First-principles data

Within r2SCAN, triclinic Cs$_{7}$KZr$_{4}$Ti$_{6}$Ge$_{6}$O$_{35}$Te [P1, triclinic] is found to have a magnetization M of 0.00 μ_B/atom.

Within r²SCAN+rVV10, cubic CsCuTeS$_{3}$ [P2$_{1}$3, cubic] is found to have a volumetric mass density of 3.81 g/cm^3, an E$_{compound}$ − E$_{competing}$ phases of 53 meV atom⁻¹ and a cohesive energy of 3.28 eV/atom.

Within G₀W₀@r²SCAN, with the vacuum from r²SCAN, the (0001) surface of rhombohedral Cs$_{3}$BO$_{3}$ (cesium orthoborate) [R$\bar{3}$c, rhombohedral] is found to have an ionisation potential of the most stable crystal face from one-shot GW of 2.81 eV and a G0W0 electron affinity of -0.94 eV.

a (001)-oriented orthorhombic Sc$_{2}$ZrN surface [Immm, orthorhombic] was studied in RPBE, where its ΔE_H (RPBE) equals -0.78 eV.

altaite (lead telluride) was studied in r²SCAN+rVV10, where its modulus of rigidity equals 28 GPa and its E equals 69 GPa. As measured, PbTe (Fm-3m) has a shear modulus of 22 GPa (cubic, 293 K, polycrystal average from single-crystal data) and a Young's modulus of 58 GPa.

TaMo2B2 [P4/mbm] was studied in LDA, where its magnetization M equals 0.00 μ_B/atom.

orthorhombic CoNi$_{2}$ [Cmcm, orthorhombic] was studied in r2SCAN, where its enthalpy of formation equals 0.00 eV/atom.

Within r2SCAN, a (310)-oriented tetragonal Zr$_{2}$NbSi$_{2}$ surface [P4/mbm, tetragonal] is found to have a surface energy of 2.41 J m-2.

Within r2SCAN, trigonal Zr$_{4}$Te$_{8}$F [P3m1, trigonal] is found to have a magnetization M of 0.00 μ_B/atom.

monoclinic Sr$_{6}$Bi$_{2}$Te$_{3}$ [C2/m, monoclinic] was studied in r²SCAN+rVV10, where its bulk elastic modulus equals 26 GPa.

Within r2SCAN, a (110)-oriented cubic Ni$_{7}$Ga surface [Fm$\bar{3}$m, cubic] is found to have a surface energy of 2.30 J m-2.

Sr5Pt2CuAgSb4Cl2 [P2/m] was studied in r²SCAN+rVV10, where its elongation of the equilibrium morphology equals 1, its flatness of the minimum-surface-energy crystal shape equals 4.3, its area fraction of the dominant facet family in the Wulff shape equals 71 %, its area-averaged γ of the equilibrium crystal shape (ECS) equals 0.39 J m-2, its 5 nm particle formation energy equals -1.203 eV/atom and its Wadell sphericity of the Wulff polyhedron equals 0.64.

The (0001) surface of Ti5V7Ge8C8 [P-3m1] (slab: large) was studied in r2SCAN, where its E$_{ad}$ of F using r²SCAN equals -0.58 eV.

Within r2SCAN, Mg2Pt3O8 [R-3m] is found to have a volume per atom of 11.7 Å3/atom.

Within r2SCAN, a (10$\bar{3}$)-oriented monoclinic Ti$_{5}$Re$_{3}$OsPd surface [Pm, monoclinic] is found to have a surface energy of 2.90 J m-2.

monoclinic SrSc$_{2}$Hf$_{2}$N$_{5}$ [C2/m, monoclinic] was studied in r2SCAN, where its magnetization M equals 0.00 μ_B/atom.

Within HSE06, SiC [Pa-3] is found to have a calculated band-gap energy of 2.19 eV. As measured, SiC (8H, P63mc) has a band gap of 2.86 eV (indirect, exciton gap).

rhombohedral K$_{2}$HF [R$\bar{3}$m, rhombohedral] was studied in r2SCAN, where its modulus of rigidity equals 14 GPa and its E equals 36 GPa.

Within HSE06, orthorhombic SrLaAlO$_{4}$ (strontium lanthanum aluminate) [Cmcm, orthorhombic] is found to have a calculated min. direct gap of 4.60 eV.

orthorhombic InTaSe$_{3}$ [Pnma, orthorhombic] (elements: metals) was studied in r2SCAN, where its minimum site-exchange energy of two unlike atoms equals 1.46 eV.

Within r2SCAN, a (100)-oriented orthorhombic Cr$_{2}$VBO$_{6}$ surface [Pna2$_{1}$, orthorhombic] is found to have an E$_{vac}$ − E$_{VBM}$ of 5.17 eV.

Within r²SCAN+rVV10, a (001)-oriented triclinic Ge$_{4}$Se$_{3}$S surface [P$\bar{1}$, triclinic] is found to have an E$_{vac}$ − E$_{VBM}$ of 5.03 eV.

Y2FeGaO6 [P31m] was studied in r2SCAN, where its volume per atom equals 12.4 Å3/atom.

hexagonal YSc$_{2}$In$_{3}$Se$_{6}$ [P6$_{3}$/mcm, hexagonal] was studied in HSE06, where its calculated band-gap energy equals 0.64 eV.

Within r²SCAN+rVV10, Nb3Se8Br4 [C2/m] is found to have a magnetization M of 0.00 μ_B/atom.

Within r2SCAN, Hf3Zr7TlC9Sb [P3m1] is found to have a volume per atom of 14.5 Å3/atom.

alpha-strontium aluminate was studied in DD-r²SCANH with spin-orbit coupling, where its calculated band-gap energy equals 8.01 eV. Experimentally, SrAl2O4 (P21) has an optical gap of 6.5 eV (onset of fundamental absorption in VUV spectra).

Zn on Ga's site in GaTeI [Pnma] was studied in the study of a defect (r²SCAN+rVV10, along one configuration coordinate), where its defect electron-phonon coupling strength (Huang-Rhys S) equals 33.3.

tetragonal LaPtSi [I4$_{1}$md, tetragonal] was studied in r2SCAN, where its volumetric mass density equals 9.02 g/cm^3, its E$_{compound}$ − E$_{competing}$ phases equals -62 meV atom⁻¹, its cohesive energy equals 6.01 eV/atom and its total density of states (TDOS) at E$_{F}$ equals 0.63 per eV per atom.

MgMnO2 [I41/amd] was studied in r²SCAN+U, where its volume per atom equals 10.2 Å3/atom.

Within r2SCAN, the (10-4) surface of Sc6Ir2O [P21/c] is found to have a work function of 3.38 eV.

cubic Mo$_{5}$O$_{12}$ [Ia$\bar{3}$d, cubic] was studied in r²SCAN+U, where its enthalpy of formation equals -1.93 eV/atom.